{"formula": "Ti6GaAl5(001) slab", "sg": "No. 12", "case": "slab thickness = 17.8 Å", "xc": "PW91", "workfunction [eV]": 3.76}
{"formula": "carbon", "sg": "No. 166", "case": "nanosheet, 1-layer slab", "xc": "rev-vdW-DF2", "remark": "doubtful", "workfunction [eV]": 4.40, "expt.": "C (graphene, P63/mmc): work function 4.6 eV (monolayer)"}
{"formula": "BiInAsSb", "sg": "R3m", "case": "(11-20) surface, 4.1 Å film", "xc": "DFT (LDA)", "workfunction [eV]": 4.44}
{"formula": "Cu2Al3(10-11) slab", "sg": "No. 166", "case": "slab thickness = 7.3 Å", "xc": "r2SCAN+D3(BJ)", "workfunction [eV]": 4.26}
{"formula": "ZrTi3Se8", "case": "nanosheet", "xc": "DFT-PBEsol", "workfunction [eV]": 5.33}
{"formula": "Al2CS(11-20) slab", "sg": "No. 166", "case": "slab thickness = 8.0 Å", "xc": "rev-vdW-DF2", "remark": "doubtful", "workfunction [eV]": 4.79}
{"formula": "PtPdZn2(110) slab", "sg": "No. 63", "case": "slab thickness = 10.4 Å", "xc": "DFT-PBEsol", "workfunction [eV]": 4.83}
{"formula": "HfZrNbTe6", "case": "nanosheet", "xc": "DFT-PBE", "workfunction [eV]": 4.62}
{"formula": "NiAl2(001) slab", "sg": "No. 71", "case": "slab thickness = 4.0 Å", "xc": "DFT (LDA)", "workfunction [eV]": 4.02}
{"formula": "Sr2SnBiP2", "sg": "P4mm", "case": "(110) surface, 6.3 Å film", "xc": "DFT-r2SCAN", "workfunction [eV]": 3.82}
{"formula": "Td-tungsten ditelluride", "case": "nanosheet, N = 3 layers", "xc": "DFT (LDA)", "workfunction [eV]": 4.63, "expt.": "WTe2 (Pmn21): work function 4.9 eV ((001) face, laser ARPES)"}
{"formula": "CuBiOTe(100) slab", "sg": "No. 129", "case": "slab thickness = 6.0 Å", "xc": "DFT-r2SCAN", "workfunction [eV]": 3.64}
{"formula": "tetragonal WSi2", "sg": "I4/mmm", "case": "(001) surface, 11.7 Å film", "xc": "DFT-PBEsol", "workfunction [eV]": 4.50, "expt.": "WSi2 (I4/mmm): work function 4.7 eV (approximate mid-value of reported values)"}
{"formula": "titanium monosilicide", "case": "(100) thin film, t ≈ 11 Å, outermost Ti atoms replaced with Nb", "xc": "DFT-PBEsol", "workfunction [eV]": 3.86}
{"formula": "molybdenum monoarsenide(11-20) slab", "sg": "No. 194", "case": "slab thickness = 5.0 Å", "xc": "DFT-PBEsol", "workfunction [eV]": 4.44}
{"formula": "Pt2AuAg(010) slab", "sg": "No. 12", "case": "slab thickness = 8.4 Å", "xc": "DFT (LDA)", "workfunction [eV]": 5.17}